First-principles data

| Compound | Space group | Case | Method | Volume per atom [Å3/atom] | observed |
|---|---|---|---|---|---|
| GeSc3Se2 | Immm | - | HSE12 | 20 | - |
| Cd3Mg2S5 | R3m | - | MS1 | 25 | - |
| ClLiO2 | Cmcm | external pressure of 3 GPa | PET-OMat-S+D3(BJ) (machine-learned potential) | 12 | ClLiO2 (P42/ncm) at ambient pressure: volume = 14.35 Å³/atom (293 K, diffraction) |
| CsSnFBr2 | P21/m | - | vdW-DF2 | 35 | - |
| Ge7Si | P-43m | - | GFN1-xTB (tight binding) | 24 | - |
| CdNa2Se4Si | I-42m | - | MACE-MPA-0 (machine-learned potential) | 25 | - |
| insoluble anhydrite (CaO4S) | - | - | PBEsol | 13 | volume = 12.73 Å³/atom (diffraction) |
| beta-Si3N4 | P63/m | +0.5% biaxial strain in the (0001) plane | TM | 11 | unstrained Si3N4 (P63/m): volume = 10.39 Å³/atom (150 K, diffraction) |
| BaSrSe2O6 | R-3 | +1% uniaxial strain along [1-100] | PBEsol | 18 | - |
| LiO4Rb7 | P-43m | - | MACE-MPA-0 (machine-learned potential) | 25 | - |
| Sn2Ge3 | Imma | - | GFN1-xTB (tight binding) | 27 | - |
| Ge3LaZn | I-4m2 | - | r2SCAN | 21 | - |
| Mn3O8V2 | P-1 | - | r2SCAN | 13 | Mn3O8V2 (Cmce): volume = 11.96 Å³/atom (153 K, diffraction) |
| SrNiF6 | R-3m | -4.5% biaxial strain in the (11-20) plane | PBEsol | 12 | unstrained SrNiF6 (R-3m): volume = 12.02 Å³/atom (diffraction) |
| chalcopyrite As2CdGe | - | +1.5% axial strain in the [110] direction | PBEsol | 25 | - |
| BiHf2Sb2Sn | Cm | - | BEEF-vdW | 25 | - |
| Cd2Mg3S2Te3 | R3m | +2% biaxial strain parallel to (0001) | HSE06 | 31 | - |
| AlAs2Ga | P2/m | - | GFN1-xTB (tight binding) | 24 | - |
| As3Hf2Si | P-4m2 | - | SevenNet-0 (machine-learned potential) | 18 | - |
| AuBiO8W2 | I-4 | - | MACE-MPA-0 (machine-learned potential) | 14 | - |
| In3Zr | I4/mmm | +2.4% biaxial strain parallel to (001) | PBEsol | 22 | - |
| HgTe2Zn | I-42d | external pressure of 3 GPa | PBEsol | 29 | - |
| Cu2La2Sn | Immm | - | PBEsol | 23 | - |
| AsCu6N | Fm-3m | - | TPSSh | 18 | - |